Computed values

According to PET-OMat-S (machine-learned potential), C2NiO6Zn [No. 148] (remark: without LO-TO splitting) has a highest zone-center phonon frequency of 1394 cm-1.
At the GGA-PBE level, CdTe2Zn [No. 160] (P = 0.5 GPa) (remark: without LO-TO splitting) shows a highest zone-center phonon frequency of 167 cm-1.
At the GGA-PBEsol level, N2SZr2 [No. 164] (ε_biax = +2.4% in the (11-20) plane, all other strains zero) (remark: without LO-TO splitting) shows a highest zone-center phonon frequency of 560 cm-1.
At the LDA level, BrC2Y3 [No. 164] (+0.75% equibiaxial strain in (0001)) (remark: without LO-TO splitting) shows a highest zone-center phonon frequency of 541 cm-1.
According to PET-OMAD-S (machine-learned potential), a 2D sheet of PtS2 (in the unit cell of PtSe2) (remark: without LO-TO splitting) has a highest zone-center phonon frequency of 323 cm-1.
At the GGA-PBEsol level, MgCdZnO3 [P3m1] (remark: without LO-TO splitting) shows a highest zone-center phonon frequency of 608 cm-1.
At the AM05 level, LiPtSi [No. 216] (remark: without LO-TO splitting) shows a highest zone-center phonon frequency of 435 cm-1.
At the LDA level, β-SnSe [Cmcm] (remark: without LO-TO splitting) shows a highest zone-center phonon frequency of 168 cm-1.
According to PET-OMAD-S (machine-learned potential), GeSi3 [No. 187] (ε_biax = +1.5% in the (11-20) plane, all other strains zero) (remark: without LO-TO splitting) has a highest zone-center phonon frequency of 476 cm-1. When Si0.75Ge0.25 (diamond-type random alloy, Fd-3m) is measured, the highest zone-centre phonon is 502 cm⁻¹ (film, 300 K, Raman scattering).
At the GGA-PBE level, VSiC2 [P3m1] (remark: without LO-TO splitting) shows a highest zone-center phonon frequency of 774 cm-1.
According to PET-OMAD-S (machine-learned potential), Ga3N8V3 [No. 174] (remark: without LO-TO splitting) has a highest zone-center phonon frequency of 917 cm-1.
According to MACE-MPA-0 (machine-learned potential), CrNbO4 [No. 65] (remark: without LO-TO splitting) has a highest zone-center phonon frequency of 779 cm-1.
At the GFN1-xTB (tight binding) level, rutile O2Ti [No. 136] (+0.75% equibiaxial strain in (001)) (remark: without LO-TO splitting) shows a highest zone-center phonon frequency of 653 cm-1. In experiments on unstrained O2Ti (rutile, P42/mnm), the highest zone-centre phonon is 826 cm⁻¹ (Raman-active B2g mode).
At the SevenNet-l3i5 (machine-learned potential) level, CoNi4Pt2Ru [No. 47] (remark: without LO-TO splitting) shows a highest zone-center phonon frequency of 256 cm-1.
According to PET-MAD-S 1.6 (machine-learned potential), CaTiMoO6 [P312] (remark: without LO-TO splitting) has a highest zone-center phonon frequency of 762 cm-1.
At the r²SCAN level, chalcopyrite AgInSe2 [I-42d] (+2% biaxial strain in the (001) plane) (remark: without LO-TO splitting) shows a highest zone-center phonon frequency of 207 cm-1. Experiment gives unstrained AgInSe2 (I-42d) a highest zone-centre phonon of 219 cm⁻¹ (single crystal, polarised far-infrared reflectivity at room temperature).
At the GGA-PBEsol level, Al4As2PSb [No. 6] (-1.5% equibiaxial strain in (010)) (remark: without LO-TO splitting) shows a highest zone-center phonon frequency of 427 cm-1.
At the PET-OMAD-S (machine-learned potential) level, Ru3TaTi2 [No. 65] (remark: without LO-TO splitting) shows a highest zone-center phonon frequency of 310 cm-1.
According to MACE-MPA-0 (machine-learned potential), CoMoSi2 [No. 123] (remark: without LO-TO splitting) has a highest zone-center phonon frequency of 318 cm-1.
According to SevenNet-0 (machine-learned potential), TiRu2Al [P4/mmm] (+2% uniaxial strain along [001]) (remark: without LO-TO splitting) has a highest zone-center phonon frequency of 328 cm-1.
At the MACE-MPA-0 (machine-learned potential) level, Sc2YN3 [Immm] (remark: without LO-TO splitting) shows a highest zone-center phonon frequency of 541 cm-1.
At the LDA level, TiSi [Cmmm] (+0.8% uniaxial strain along [001]) (remark: without LO-TO splitting) shows a highest zone-center phonon frequency of 364 cm-1.
At the MACE-MPA-0 (machine-learned potential) level, HfGeSiO6 [P2] (remark: without LO-TO splitting) shows a highest zone-center phonon frequency of 997 cm-1.
At the PET-OMAD-S (machine-learned potential) level, C5Ta4V [No. 166] (remark: without LO-TO splitting) shows a highest zone-center phonon frequency of 691 cm-1.
According to PET-OMAD-S (machine-learned potential), As3Ba5H [No. 193] (remark: without LO-TO splitting) has a highest zone-center phonon frequency of 588 cm-1.
According to GFN1-xTB (tight binding), rock-salt InN [Fm-3m] (+1.5% uniaxial strain along [001]) (remark: without LO-TO splitting) has a highest zone-center phonon frequency of 264 cm-1. In experiments on InN (F-43m), the highest zone-centre phonon is 457 cm⁻¹ (film, Raman scattering).
At the optB88-vdW level, hcp Au [P63/mmc] (+0.5% biaxial strain in the (11-20) plane) (remark: without LO-TO splitting) shows a highest zone-center phonon frequency of 142 cm-1.
At the PET-OMAD-S (machine-learned potential) level, BaBC7 [Amm2] (remark: without LO-TO splitting) shows a highest zone-center phonon frequency of 1417 cm-1.
According to revPBE, AsIn2P [No. 115] (remark: without LO-TO splitting) has a highest zone-center phonon frequency of 275 cm-1.
According to LDA, half-Heusler TiPtGe [F-43m] (remark: without LO-TO splitting) has a highest zone-center phonon frequency of 254 cm-1.
At the GFN1-xTB (tight binding) level, a sheet of WSe2 (+1% biaxial strain in its plane) (remark: without LO-TO splitting) shows a highest zone-center phonon frequency of 306 cm-1.
According to GGA-PBE, CdZnO2 [P3m1] (+1% biaxial strain in the (0001) plane) (remark: without LO-TO splitting) has a highest zone-center phonon frequency of 500 cm-1.